GGA-PBEsol run on Al1 Ge2 V1 [R3m, no. 160], P = 10 GPa finished: atomic volume = 16.3 Å³ per atom
PET-OMat-S (machine-learned potential) run on C1 N5 Ti6 [C2/m, no. 12], biaxially strained by +1.5% in the (100) plane finished: atomic volume = 9.9 Å³ per atom
GGA-PBE run on Al1 Cr2 Cu1 Se6 [R3, no. 146] (remark: doubtful: it includes the strain energy of another functional's geometry) finished: enthalpy of formation = -0.44 eV atom⁻¹
GGA-PBE run on argutite (GeO2) finished: enthalpy of formation = -1.61 eV atom⁻¹; vs expt.: formation enthalpy -580.1 kJ/mol (298.15 K)
WC run on Mn1 Te2 Zn1 [P-3m1, no. 164] (remark: not the ground state) finished: density of states N(E) averaged over approximately EF ± 0.2 eV = 0.554 states/eV per atom, ⟨vF⟩ = 4.216 10⁵ m/s, spin polarisation near the Fermi level = 0.93 %, largest atomic spin magnetic moment = 3.866 μB
HSE06@PBE run on Ga1 In1 N2 [Cm, no. 8], uniaxially strained by +3% along [100], zero transverse strain finished: calculated bandgap = 1.05 eV; vs expt.: In0.5Ga0.5N (alloy, wurtzite, P63mc): band gap 1.75 eV (film, 295 K, optical absorption)
GGA-PBE run on wurtzite LiI, biaxially strained by -1.5% in the (0001) plane finished: orientationally averaged effective hole mass (harmonic average) = 0.931 mₑ
r2SCAN+rVV10 run on ScGe2SbSe5 [P3m1] finished: volumetric mass density = 5.457 g/cc, nearest-neighbor distance averaged over all atoms = 2.729 Å, length of lattice vector a = 3.944 Å, lattice parameter c = 15.97 Å, avg. 1NN shell distance (Se site) = 2.776 Å
RPBE run on rutile SnO2 [P4_2/mnm, no. 136], biaxially strained by +3% in the (001) plane finished: energy difference ΔE with respect to the unstrained lattice = 15.75 meV/atom, average in-plane stress (σxx + σyy)/2 (tensile > 0) = 6.377 GPa
PBE0@PBE run on Ge1 N8 Si1 Sn2 Zn4 [P1, no. 1], -3% biaxial strain parallel to (001), zero out-of-plane strain finished: calculated bandgap = 3.41 eV
GGA-PBEsol run on Cd1 S1 [P6_3mc, no. 186], biaxially strained by +1% in the (10-10) plane finished: lattice parameter c = 27.19 Å, volumetric mass density = 4.794 g/cc, nearest-neighbor distance averaged over all atoms = 2.530 Å, shortest bond length from Cd to its first coordination sphere = 2.530 Å, longest Cd bond length in the first coordination shell = 2.536 Å, (10-10) out-of-plane strain = -1.122 %; vs expt.: unstrained Cd1 S1 (hexagonal, P63mc): density 4.82 g/cm³ (298 K)
r²SCAN run on In1 N4 Sc2 Y1 [R3m, no. 160], biaxially strained by -2.4% in the (0001) plane finished: orientationally averaged effective hole mass (harmonic average) = 0.420 mₑ
PBE+SOC run on rock salt HfC finished: atomic volume = 12.5 Å³ per atom
r2SCAN+rVV10 run on fluorite ZrO2 finished: calculated bandgap = 3.87 eV; vs expt.: band gap 5.8 eV (cubic fluorite, indirect)
GGA-PBE run on Ir1 Ru1 Si4 [R-3m, no. 166] finished: enthalpy of formation = -0.36 eV atom⁻¹
PET-MAD-S 1.6 (machine-learned potential) run on Ga1 P1 [R-3m, no. 166] finished: bulk modulus B = 77 GPa; vs expt.: Ga1 P1 (F-43m): bulk modulus 88.7 GPa